B32 LiIn: theory against experiment

Bulk modulus: calculated: HSE06 39.7 GPa; SCAN 37.2 GPa; r²SCAN+D3 42.7 GPa; PBEsol 38 GPa; LDA 43.8 GPa; HSE06+D3 49.2 GPa; MS2 39.4 GPa; rev-vdW-DF2 34.5 GPa; AM05 36.9 GPa; optB86b-vdW 35.4 GPa; r²SCAN 39 GPa; PBE0 42 GPa; PBE 33.1 GPa; r²SCAN0 44.9 GPa | expt.: 47 GPa; 39 GPa (NaTl type)
Lattice constant a: calculated: LDA 6.669 Å; revPBE+D3 6.702 Å; RPBE 7 Å; PBEsol 6.778 Å; rev-vdW-DF2 6.847 Å; SCAN 6.788 Å; PBE 6.874 Å; BLYP 7.042 Å; r²SCAN0 6.776 Å; AM05 6.792 Å; HSE06 6.816 Å; BEEF-vdW 6.951 Å; PBE0 6.801 Å; r²SCAN 6.818 Å | expt.: 6.786 Å; 6.792 Å (NaTl type, 300 K); 6.79 Å (NaTl type, 300 K, neutron diffraction)
Volume: calculated: r²SCAN 19.88 Å³/atom; PBE0 19.66 Å³/atom; r²SCAN+rVV10 19.6 Å³/atom; PBEsol 19.46 Å³/atom; HSEsol 19.19 Å³/atom; PBE 20.49 Å³/atom; SevenNet-l3i5 (machine-learned potential) 20.55 Å³/atom; LDA 18.55 Å³/atom; BEEF-vdW 20.99 Å³/atom; revPBE 21.27 Å³/atom; PBEsol+SOC 19.43 Å³/atom; vdW-DF2 22.71 Å³/atom; optB86b-vdW 19.97 Å³/atom; r²SCAN+D4 19.67 Å³/atom | expt.: 19.53 Å³/atom (diffraction)
C44: calculated: revPBE 22.4 GPa; LDA 36.6 GPa; rev-vdW-DF2 26.2 GPa; PBE 25 GPa; AM05 31.3 GPa; PBE0 42.9 GPa; HSE06 38 GPa; revPBE+D3 36.3 GPa; SCAN 39.8 GPa; vdW-DF-cx 30.4 GPa; PBE+D3 32.7 GPa; HSE06+D3 49 GPa; r²SCAN 37.5 GPa; PBEsol 32.1 GPa | expt.: 26.66 GPa (single crystal, 293 K, ultrasonic)
C11: calculated: rev-vdW-DF2 36 GPa; optB88-vdW 34.1 GPa; LDA 50.4 GPa; revPBE 30.8 GPa; HSE06 49.9 GPa; MS2 43.8 GPa; PBE 34.6 GPa; HSE06+D3 62.9 GPa; r²SCAN0 65.3 GPa; optB86b-vdW 37.7 GPa; r²SCAN 49.3 GPa; PBEsol 43.1 GPa; PBE+D3 43.2 GPa; PBE0 53.5 GPa | expt.: 55.89 GPa (single crystal, 293 K, ultrasonic); 56 GPa
Density: calculated: PBE 4.933 g/cm³; PBEsol 5.195 g/cm³; r²SCAN 5.08 g/cm³; r²SCAN+rVV10 5.16 g/cm³ | expt.: 5.158 g/cm³ (single crystal, 293 K)